compound & space group & case & theory & volume [Å³ per atom] & experimental value \\
\hline
monoclinic Ag₃Cd₂BiO₆ & C2/m & - & DFT (r2SCAN) & 16 & - \\
monoclinic C₂HgN₂S₂ & C2/m & at 0.5 gigapascals & rVV10 & 19 & C2HgN2S2 (C2/m) at ambient pressure: volume = 20.12 Å³/atom (diffraction) \\
rhombohedral Ge₃Si & R3m & (0001) plane strained biaxially by +2% & DFT-LDA & 23 & - \\
F & Fmmm & at 2 GPa & PBEsol+D3 & 12 & - \\
cubic TiMnCoSn & F-43m & (001) plane strained biaxially by +3% & LAK & 15 & - \\
tetragonal Ta₄AlGe & I422 & - & DFT (r2SCAN) & 17 & - \\
Cd3Hg3SeTe5 & Pmm2 & - & Stillinger-Weber (force field) & 33 & - \\
monoclinic Sc₅AlN₆ & P2/m & - & DFT (r2SCAN) & 11 & - \\
rhombohedral ZnHgTi₂O₆ & R3 & uniaxial strain ε = +2.4% along [0001] & DFT-LDA & 11 & - \\
Sr2Ca2IBr7 & Cm & - & rev-vdW-DF2 & 36 & - \\
InAs & I4/m & - & MACE-MPA-0 (machine-learned potential) & 24 & InAs (F-43m): volume = 27.79 Å³/atom (diffraction) \\
monoclinic K₂ScBiTe₄ & P2/m & - & DFT-LDA & 33 & - \\